* molybdenum: AM05 volume 15 Å³ per atom [expt.: volume = 15.57 Å³/atom (diffraction)]
* ordered NaAlSi₀.₅Sn₀.₅ in P4mm: PET-OMat-S (machine-learned potential) (remark: without LO-TO splitting) highest zone-center phonon frequency 323 cm⁻¹